Computed values

Q: What does PBEsol give for the (110) surface of tetragonal Y2CoAl (P4/mmm) (9.6 Å slab)?
A: The net spin moment is 0.0 μB per atom.

In the lab, RuSi (P213) shows a band gap of 0.31 eV (activated resistivity).
Q: What does HSE06 give for FeSi-type ruthenium monosilicide (P213)?
A: The calculated maximum bandgap in the neighbourhood of the Fermi energy is 0.767 eV and the calculated E_gap (HOMO-LUMO) is 0.767 eV.

Q: What does r2SCAN give for rhombohedral Pt6Ga8Si (R-3)?
A: The DOS near EF (about ±0.4 eV) is 0.205 states/eV per atom.

Task: estimate the vdW-DF result for the (10-10) surface of hexagonal Sc3Au2CuZn3 (P-62m) (6.1 Å slab).
Answer: DOS near EF (about ±0.2 eV) 0.961 states/eV per atom

Q: What does r2SCAN+D3(BJ)-ATM give for neutral interstitial F (F_{i}) in monoclinic In3Ga4P5As2 (Cm) (42-atom host supercell, chemical potentials taken from the elemental phases)?
A: The E_f is -1.5 eV.

Q: What does r2SCAN give for I incorporated on the Te sublattice (ITe) in rhombohedral Y8GeTe3Se3 (R-3m) (site fraction 1/6)?
A: The DOS near EF (about ±0.4 eV) is 0.427 states/eV per atom.

Q: What does PBEsol give for NiPtCu12 (P-1)?
A: The cell volume per atom is 12 A^3/atom.

Q: What does r2SCAN give for tetragonal SrPd3Ga (P4/nmm)?
A: The DOS near EF (about ±0.4 eV) is 0.338 states/eV per atom.

Q: What does r2SCAN give for Ga incorporated on the Sn sublattice (GaSn) in L12 Pt3Sn (site fraction 1/8)?
A: The unit cell dimension a is 4.011 Å, the average nearest-neighbor distance at the 12-coordinate dopant site is 2.800 Å and the lattice volume change on a per-atom basis is -1.025 %.

Q: What does r2SCAN give for tetragonal Ca4Sb2N (I4/mmm)?
A: The heat of formation is -1.2 eV atom⁻¹.

Task: estimate the r2SCAN result for the (10-10) surface of trigonal Sc3AgIn2 (P-3m1) (4.3 Å slab).
Answer: workfunction 3.6 eV

Q: What does PET-OMAD-S (machine-learned potential) give for KIrSe2 (R-3m)?
A: The elastic stiffness constant C44 is 28.18 GPa, the Poisson's ratio (Voigt–Reuss–Hill average) is 0.276, the polycrystalline longitudinal sound velocity is 3.795 km s⁻¹, the speed of sound (shear waves, polycrystal) is 2.111 km s⁻¹ and the Debye temperature from elastic wave velocities is 249.1 K.

Q: What does PBEsol give for the (100) surface of tetragonal LaNiGe (P4/nmm) (4.2 Å slab)?
A: The DOS near EF (about ±0.2 eV) is 1.121 states/eV per atom.

Q: What does HISS give for the (100) surface of La2TaN3O (Immm) (7.9 Å film)?
A: The E_vac − E_CBM is 1.3 eV.

Task: estimate the MS-PBEl result for the (101) surface of tetragonal Ir5Pt (P4/mmm) (10.6 Å slab) (remark: doubtful: it includes the strain energy of another functional's geometry).
Answer: surface energy 2.8 J m⁻²

Task: estimate the PBEsol+DMFT result for the (110) surface of cubic InNiSb (F-43m) (8.7 Å slab).
Answer: largest long-lived d-shell local moment in the paramagnetic state 0.062 μ_B, largest instantaneous d-shell magnetic moment 0.952 μ_B and quasiparticle mass enhancement 1.183

Task: estimate the PBEsol result for W4C3 (R-3m).
Answer: DOS near EF (about ±0.2 eV) 0.481 states/eV per atom, G_Hill 155.1 GPa, E_VRH 407.5 GPa, elastic stiffness constant C11 577.9 GPa, elastic stiffness constant C12 236.6 GPa and elastic stiffness constant C13 270.5 GPa

In the lab, ZrPd3 (P63/mmc) shows a = 5.612, c = 9.232 Å (D0_24).
Task: estimate the r2SCAN result for Ni3Ti-type ZrPd3.
Answer: volumetric mass density 10.65 g/cm^3, average nearest-neighbor distance 2.803 Å, unit cell dimension a 5.642 Å, c-axis lattice parameter 9.282 Å and average bond length from Zr to its 12 closest atoms 2.832 Å

Q: What does rSCAN give for Ir incorporated on the In sublattice (IrIn) in rocksalt indium phosphide (Fm-3m) (doped with 25% iridium)?
A: The DOS near EF (about ±0.4 eV) is 0.349 states/eV per atom.

Task: estimate the r2SCAN result for the neutral Al self-interstitial (Al_{i}) in orthorhombic LaIr2Al3 (Cmcm) (24 atoms per supercell).
Answer: DOS near EF (about ±0.4 eV) 0.398 states/eV per atom

Q: What does r2SCAN give for a neutral Pd vacancy defect (VPd) (site 1 of 4) in tetragonal Mg2TaPd9 (P4/mmm) (24 atoms per supercell)?
A: The mean outward displacement of first-shell atoms from the defect site is -0.059 Å and the max. displacement of host atoms is 0.093 Å.

Task: estimate the HSE06 result for Ba substituting for Sr (site 1 of 2) in LiSr3Ru2O9 (P-3) (1 in 9).
Answer: DOS near EF (about ±0.4 eV) 0.408 states/eV per atom

Task: estimate the r2SCAN result for neutral Si on the Mo site (SiMo) in orthorhombic Ta3MoSi2 (Fmm2) (36-atom host supercell, chemical potentials taken from the elemental phases).
Answer: E_f 1.8 eV

Task: estimate the optB86b-vdW result for In incorporated on the Ga sublattice (InGa) in orthorhombic Mg6ZnGa (Amm2) (site fraction 1/8) (remark: doubtful: it includes the strain energy of another functional's geometry).
Answer: substitution energy E_sub 0.0 eV

Q: What does PBEsol give for In incorporated on the Mg sublattice (InMg) in tetragonal MgZnS2 (P-4m2) (site fraction 1/8)?
A: The calculated maximum bandgap in the neighbourhood of the Fermi energy is 2.046 eV and the calculated E_gap (HOMO-LUMO) is 0.000 eV.

Q: What does rev-vdW-DF2 give for SnAsSe3 (P63mc)?
A: The heat of formation is -0.2 eV atom⁻¹.

Q: What does HSE06 give for the (001) surface of monoclinic AuAgSn2 (P21/m) (21.1 Å slab)?
A: The calculated energy gap is 0.0 eV.

Task: estimate the PET-OMat-S (machine-learned potential) result for neutral Al on the Sn site (AlSn) in rhombohedral CdAl2SnO6 (R3) (40-atom host supercell, chemical potentials taken from the elemental phases).
Answer: E_f -2.2 eV

Q: What does PBEsol give for Sb incorporated on the Sn sublattice (SbSn) (site 3 of 3) in hexagonal ScMn6Sn6 (P6/mmm) (site fraction 1/18)?
A: The maximum atom-resolved spin moment is 2.263 μ_B.

Q: What does HSE12s give for a (001) surface slab of MgPd2As (thickness t ≈ 8 Å (ordered-cell indices), Zn substitution at the outermost Mg sites)?
A: The workfunction is 5.0 eV.

Task: estimate the LDA result for neutral interstitial H (H_{i}) in triclinic SrAu11Cu (P-1) (26 atoms per supercell).
Answer: DOS near EF (about ±0.4 eV) 0.256 states/eV per atom

Task: estimate the HSE06 result for the (100) surface of PbClI (P4/nmm) (11.8 Å film).
Answer: IP 7.3 eV